Computed values

Within DFT-PBEsol, Ta3Mn3Co3AlGa2 (space group Imm2) is found to have a volume per atom of 12.7 Å³/atom.
Within DFT (r2SCAN), Mg5Pb3S4Se2Te2 (space group I4mm) is found to have a volume per atom of 24.4 Å³/atom.
Zn4SSe3 (space group P3m1) was studied in PET-OMat-S (machine-learned potential), where its volume per atom equals 22.8 Å³/atom.
Within DFT (r2SCAN), CsTlTaCl6 (space group P3m1) is found to have a volume per atom of 29.2 Å³/atom.
Within PET-OMAD-S (machine-learned potential), AuInSn2 (space group R3m) (remark: doubtful: it relaxed to a cell whose proportions differ from the given one's by over 8%) is found to have a volume per atom of 25.5 Å³/atom.
Within r2SCAN+D3(BJ)-ATM, AgCuS (space group Pnma) is found to have a volume per atom of 17.4 Å³/atom. Experiment gives AgCuS (Pmc21) a volume of 17.58 Å³/atom (13 K, diffraction).
Within DFT-PBEsol, LaYBiTe (space group R3m) is found to have a volume per atom of 31.5 Å³/atom.
Within MACE-MPA-0 (machine-learned potential), V9Ir (space group C2/m) is found to have a volume per atom of 13.5 Å³/atom.
Within MACE-MPA-0 (machine-learned potential), V3Rh5 (space group Amm2) is found to have a volume per atom of 13.8 Å³/atom.
Within MACE-MPA-0 (machine-learned potential), Y4Ag4Se3STe4 (space group Pm) is found to have a volume per atom of 27.4 Å³/atom.
Within DFT-PBEsol, HfSnS3Se (space group Imm2) is found to have a volume per atom of 23.7 Å³/atom.
MgIn2Po4 (space group I-42m) was studied in hybrid DFT (HSE06), where its volume per atom equals 38.5 Å³/atom.
Si3GeO8 (space group P21212) was studied in hybrid DFT (HSE06), where its volume per atom equals 15.3 Å³/atom.
Mg2NH (space group Fd-3m) was studied in PET-MAD-S 1.6 (machine-learned potential), where its volume per atom equals 11.0 Å³/atom.
Within DFT-PBEsol, Au3Sn2Bi2 (space group C2/m) is found to have a volume per atom of 25.3 Å³/atom.
Sc3Pd2PtSn3 (space group P-6) was studied in DFT (r2SCAN), where its volume per atom equals 19.5 Å³/atom.
Hf2NbC3 (space group I4/mmm) was studied in DFT-PBEsol, where its volume per atom equals 11.8 Å³/atom.
NbTi2SiC4 (space group Pm) was studied in DFT-PBEsol (remark: doubtful: a reported test of magnetic order or of stability may not show what is said of it), where its volume per atom equals 11.4 Å³/atom.
Within DFT-PBEsol, Mg3Cd3SSe5 (space group Cm) is found to have a volume per atom of 26.6 Å³/atom.
Within DFT-PBEsol, Mn2Cu2N (space group P4/mmm) is found to have a volume per atom of 11.1 Å³/atom.
TaB (space group P21/m) was studied in DFT (r2SCAN), where its volume per atom equals 11.3 Å³/atom. Experiment gives TaB (Cmcm) a volume of 11.21 Å³/atom (diffraction).
MoNi5 (space group Cmmm) was studied in EAM (force field), where its volume per atom equals 11.5 Å³/atom.
Sn3SiO8 (space group P-4m2) was studied in hybrid DFT (HSE06), where its volume per atom equals 25.1 Å³/atom.
Within MACE-MPA-0 (machine-learned potential), BaRhGe3 (space group I4mm) is found to have a volume per atom of 21.9 Å³/atom.
Within DFT (r2SCAN), rock-salt SrO (space group Fm-3m) is found to have a volume per atom of 17.2 Å³/atom. In experiments on it, the volume is 14.99 Å³/atom (diffraction).
NaLiAg4Cl6 (space group Cmmm) was studied in DFT-PBEsol, where its volume per atom equals 20.0 Å³/atom.
Cs3InBr4 (space group I4/mmm) was studied in DFT-PBEsol, where its volume per atom equals 43.5 Å³/atom.
Within SevenNet-0 (machine-learned potential), VIr2Te6 (space group C2/m) is found to have a volume per atom of 25.3 Å³/atom.
Co5Ga4Al (space group P4/mmm) was studied in DFT (r2SCAN), where its volume per atom equals 11.5 Å³/atom.
Within MACE-MPA-0+D3(BJ) (machine-learned potential), Pb2In3GaO8 (space group R-3m) is found to have a volume per atom of 14.7 Å³/atom.
Within SCAN, FeGe2 (space group P42/mnm) is found to have a volume per atom of 16.1 Å³/atom.
Sc8Te9Se3 (space group Pm) was studied in DFT (r2SCAN), where its volume per atom equals 25.6 Å³/atom.